Simulation summary

Crystal & Symmetry & Case & Theory & Result & expt. \\
\hline
vacancy-ordered double perovskite Cs2PtCl6 & - & - & HSE06 & computed minimum vertical gap between the valence and conduction bands 3.31 eV & optical gap = 2.16 eV (powder) \\
tarbuttite (Zn2(PO4)(OH)) & - & - & r²SCAN+rVV10 & net magnetic moment μ 0.00 μB/atom & - \\
Hg4O2BrF & Pc & - & HSE06 & computed minimum vertical gap between the valence and conduction bands 2.82 eV & - \\
SrEuPI & C2/m & - & r2SCAN & ΔHf -1.66 eV per atom & - \\
Li2MnBr4 & I41/amd & - & r²SCAN+U+rVV10 & mass density 3.96 g/cc; decomposition energy (negative if stable) 14 meV atom⁻¹ & - \\
Cu2MgTiO4 & P2/m & without spin polarization & r2SCAN & bulk modulus B0 151 GPa & - \\
Ni3O4 & Cmmm & - & r²SCAN+U & ΔHf -1.06 eV per atom & - \\
TiFeH6 & P63mc & - & PBE & mass density 3.49 g/cc; decomposition energy (negative if stable) 57 meV atom⁻¹; E_coh 3.10 eV per atom & - \\
double perovskite Cs2AgAuCl6 & I4/mmm & - & r2SCAN & ΔHf -1.33 eV per atom & - \\
MgThSnBr8 & I-4 & - & optB86b-vdW & mean atomic volume 31.4 A^3/atom & - \\
Au4Ti5N4 & R-3m & - & r2SCAN & net magnetic moment μ 0.00 μB/atom & - \\
CePd2Al5 & Immm & - & r2SCAN & net magnetic moment μ 0.00 μB/atom & - \\